Computed values

Measurements on NbN (phase not stated) find a resistivity of 60 μΩ cm (293 K). WC-type NbN in P-6m2, #187 was studied in PBEsol (remark: doubtful), where its phonon-limited resistivity at 300 K equals 30.4 μΩ cm.
Within vdW-DF, AlP3N4 in P-43m is found to have a density of states within about 0.2 eV of the Fermi level of 0.389 states/eV per atom.
Within PBEsol, Ti2NbCN2 in I4/mmm, #139 is found to have a bulk modulus of 304 GPa.
Within HSE06@PBE, PbSnSe2 in R-3m, #166 (at the lattice parameters of PbSnS2) is found to have a calculated band gap of 0.28 eV.
tetragonal ZrO2 (+1% [110] uniaxial strain) was studied in PBEsol, where its mean electron mass equals 0.75 m_e.
Ru3Pd in Pm-3m, #221 was studied in PET-OMAD-S (machine-learned potential), where its bulk modulus equals 290 GPa.
W5Mo3 in R32 was studied in r²SCAN, where its calculated band gap equals 0.00 eV.
Experimentally, Li3Sb (Fm-3m) has a band gap of 1.25 eV (β). Within GW (G0W0 from PBE), cubic Li3Sb is found to have a calculated band gap of 1.34 eV.
HfSiC2 in P3m1, #156 (under biaxial strain of +1.6% in the (0001) plane, other dimensions fixed) was studied in TASK, where its hole mass (harmonic mean over directions) equals 2.091 m_e.
Within HSE06@PBE, RbLaO2 in R-3m (at 2.5 GPa) is found to have a calculated band gap of 4.85 eV.
Experiment gives FeN (F-43m) a volume of 9.99 Å³/atom (diffraction). zinc-blende FeN in F-43m was studied in LDA, where its volume equals 8.9 Å³/atom.
Within PBEsol, TaNbMo2 in Fm-3m, #225 is found to have an elastic Debye temperature of 365.0 K.
When CaF2 (Fm-3m) at ambient pressure is measured, a = 5.4 Å (X-ray diffraction). When CaF2 (fluorite, Fm-3m) at ambient pressure is measured, the density is 3.1 g/cm³. Within PBEsol, CaF2 in Fm-3m (at 4 GPa) is found to have a lattice constant a of 5.343 Å, a density of 3.399 g/cm³, a mean distance to the nearest neighbour of 2.314 Å, a shortest distance from Ca to its first shell of neighbours of 2.314 Å, a longest distance from Ca to its first shell of neighbours of 2.314 Å and a change in volume of -4.098 %.
In experiments on Ti (P63/mmc), a = 2.95, c = 4.72 Å (α, hcp, phase stable below 880 C) and the density is 4.54 g/cm³ (hexagonal). hcp Ti was studied in PBEsol, where its lattice constant a equals 2.901 Å, its lattice constant c equals 4.590 Å, its density equals 4.752 g/cm³ and its mean distance to the nearest neighbour equals 2.841 Å.
HfGeO4 in I41md, #109 was studied in PBEsol, where its mean electron mass equals 0.33 m_e.
When ZnTe (F-43m) is measured, the band gap is 2.25 eV (zinc blende). Within RPBE, ZnTe is found to have a calculated band gap of 1.51 eV.